{"compound": "TaNbVN3", "space_group": "P3m1", "method": "RPBE", "electronic DOS in a window of about ±0.4 eV centered on the Fermi energy [states/eV per atom]": 0.143}
{"compound": "VNbS4", "space_group": "P-6m2, no. 187", "method": "LDA", "magnetic moment [μ_B/atom]": 0.1}
{"compound": "ScNbNi2", "space_group": "Pm, no. 6", "system": "+1.2% [100] uniaxial strain", "method": "PET-OMat-S (machine-learned potential)", "atomic volume [Å3/atom]": 15}
{"compound": "Ga3N2As", "space_group": "I-4m2, no. 119", "system": "(100) biaxial strain, ε_∥ = -4.5%, ε_⊥ = 0", "method": "SCAN", "electronic DOS in a window of about ±0.2 eV centered on the Fermi energy [states/eV per atom]": 0.068}
{"compound": "hafnium disulfide (HfS2)", "space_group": "P-3m1, no. 164", "system": "keeping the HfSe2 lattice", "experiment": "unstrained HfS2 (1T layered, P-3m1): band gap = 2.0 eV", "method": "PBE+D3(BJ)", "calculated bandgap energy [eV]": 1.3}
{"compound": "β-tridymite silica", "space_group": "P6_3/mmc, no. 194", "system": "biaxial ε_∥ = -1%, (11-20) plane", "experiment": "unstrained SiO2 (P63/mmc): volume = 15.23 Å³/atom (diffraction)", "method": "PBE", "atomic volume [Å3/atom]": 17}
{"compound": "Sc3Al2N5", "space_group": "Immm, no. 71", "system": "biaxial ε_∥ = +0.5%, (001) plane", "method": "PBEsol", "harmonic mean of the directional hole effective masses [mₑ]": 0.394, "strain energy [meV/atom]": 0.772, "mean in-plane stress σ_∥ (positive = tensile) [GPa]": 2.548}
{"compound": "tantalum dioxide (TaO2)", "space_group": "Fm-3m, no. 225", "system": "P = 6 GPa", "method": "PBE", "electronic DOS in a window of about ±0.2 eV centered on the Fermi energy [states/eV per atom]": 1.393, "mean Fermi velocity ⟨v_F⟩ [10⁵ m/s]": 1.842}
{"compound": "CuGaF4", "space_group": "R-3m", "method": "r2SCAN+rVV10", "magnetic moment [μ_B/atom]": 0.0}
{"compound": "Mg2TiSiO6", "space_group": "R3, no. 146", "system": "-3% [1-100] uniaxial strain", "method": "rigid-ion Morse (force field)", "atomic volume [Å3/atom]": 10}
{"compound": "zinc-blende scandium nitride", "system": "P = 4.5 GPa", "experiment": "ScN (Fm-3m) at ambient pressure: volume = 10.94 Å³/atom (diffraction)", "method": "MACE-MPA-0 (machine-learned potential)", "atomic volume [Å3/atom]": 14}
{"compound": "B2 NiAl", "space_group": "Pm-3m", "experiment": "volume = 11.96 Å³/atom (diffraction)", "method": "PET-OMat-S (machine-learned potential)", "atomic volume [Å3/atom]": 12}